DFT results

[DFT (r2SCAN)] Ti2TaRu4Al (P4/mmm), iron dopant on a ruthenium site, 1 in 16: lattice parameter along the a axis = 4.335 Å, c-axis length = 6.129 Å, mean dopant–neighbour distance over the 8 closest atoms = 2.628 Å, ΔV/V (per-atom volumes) = -0.657 %
[DFT (PBEsol)] Fe2Sb3 (R-3c): lowest optical-branch frequency at the BZ center (negative for an imaginary mode) = 79.14 cm^-1
[DFT (PBEsol)] Ba8Au2P (C2/m): density of electronic states g(E) within roughly 0.4 eV on either side of the Fermi level = 1.199 states/eV per atom, Voigt–Reuss–Hill shear modulus = 6.26 GPa, Young's modulus E in the Hill approximation = 16.54 GPa, isotropic Poisson ratio (VRH) = 0.321, speed of sound (longitudinal, polycrystalline) = 2.193 km s⁻¹, transverse sound velocity vt of the polycrystalline aggregate = 1.127 km s⁻¹
[PET-MAD-S 1.6 (machine-learned potential)] TaMo6 (R-3m) (remark: without LO-TO splitting): highest-frequency Γ mode without LO–TO splitting = 201 cm^-1
[DFT (r2SCAN)] Ti2MoPd (Fm-3m), (110) facet, 4.4 Å film: γ_surf = 2.2 J m-2
[PET-MAD-S 1.6 (machine-learned potential)] Sc4RuAg3 (P4/mmm): Voigt–Reuss–Hill shear modulus = 41.90 GPa, Young's modulus E in the Hill approximation = 108.6 GPa, c11 = 149.8 GPa, c12 = 49.34 GPa, c13 = 70.11 GPa, c33 = 118.9 GPa
[DFT (LDA)] CoTeBr (C2/m), 2D sheet, 3 layers: electron affinity = 4.7 eV
[DFT (r2SCAN)] MnRu2As (P4/mmm), neutral manganese vacancy, 32-atom cell: density of electronic states g(E) within roughly 0.4 eV on either side of the Fermi level = 0.554 states/eV per atom, spin polarization ratio near the Fermi energy = 53.25 %, total spin moment ms of the cell = 24.21 Bohr magnetons, largest atomic spin magnetic moment = 3.637 Bohr magnetons
[hybrid DFT (HSE06)] Ir2Ni (Pnma): density of electronic states g(E) within roughly 0.4 eV on either side of the Fermi level = 0.900 states/eV per atom
[SevenNet-l3i5 (machine-learned potential)] MgScCu2Ga2 (P-3m1), neutral magnesium vacancy, 36-atom cell, from the pure elements: energy of formation = 1.5 eV
[DFT (LDA)] Cs2BeO2 (C2/m) (remark: doubtful: it includes the strain energy of another functional's geometry): E_form = -2.1 eV per atom
[r²SCAN+SOC] MgHfIr2 (P4/mmm), (110) facet, 4.5 Å film (remark: doubtful: it includes the strain energy of another functional's geometry): γ_surf = 2.0 J m-2
[hybrid DFT (HSE06)] MgCd2S3 (Immm), (010) facet, 10.7 Å film: electron affinity = 3.9 eV
[DFT (r2SCAN)] EuFe4P12 (Im-3), neutral phosphorus antisite on the iron site, 34-atom cell: density of electronic states g(E) within roughly 0.4 eV on either side of the Fermi level = 0.320 states/eV per atom, spin polarization ratio near the Fermi energy = 61.70 %, total spin moment ms of the cell = 13.04 Bohr magnetons, largest atomic spin magnetic moment = 6.354 Bohr magnetons
[DFT (r2SCAN)] Mn4GeS8, (001) film, about 14 Å thick (on the ordered crystal's own axes), with Se for the outermost S: density of electronic states g(E) within roughly 0.2 eV on either side of the Fermi level = 0.214 states/eV per atom, spin polarization ratio near the Fermi energy = 81.39 %, largest atomic spin magnetic moment = 2.963 Bohr magnetons
[DFT (r2SCAN)] GaB3N3P (P3m1): E_form = -0.4 eV per atom
[hybrid DFT (HSE06)] cubic antiperovskite Ca3GeO: calculated largest Eg near the Fermi energy = 0.517 eV, calculated energy gap between occupied and unoccupied states = 0.517 eV [measured: Ca3GeO (Imma): optical gap 0.8 eV (from a Tauc plot for a direct gap, at room temperature, by diffuse reflectance, on a pressed powder)]
[DFT (PBEsol)] MgIn2SiN4 (I-42m): volume per atom = 13 Å^3/atom
[DFT (r2SCAN)] MgRh4Ge6 (I-42m), neutral interstitial nitrogen atom, 33-atom cell: density of electronic states g(E) within roughly 0.4 eV on either side of the Fermi level = 0.212 states/eV per atom
[HSEsol] Ga2MnWO8 (Cmmm), (010) facet, 10.0 Å film: ionization potential (IP) = 8.3 eV
[GAM] VZn3Ga3 (R-3m): volume per atom = 16 Å^3/atom
[DFT (r2SCAN)] SnGe9Si2 (Cm), Bi substituting for Ge (site 4 of 9), 1 in 27: ΔE_sub = 1.5 eV
[PET-OMat-S+D3(BJ) (machine-learned potential)] RbLiCl2 (Cmcm), (100) facet, 4.1 Å film: γ_surf = 0.3 J m-2
[DFT (LDA)] Sc3Ni4P4 (C2/m), neutral nickel antisite on the scandium site (6-fold site), 33-atom cell, from the pure elements (remark: doubtful: it includes the strain energy of another functional's geometry): energy of formation = 3.9 eV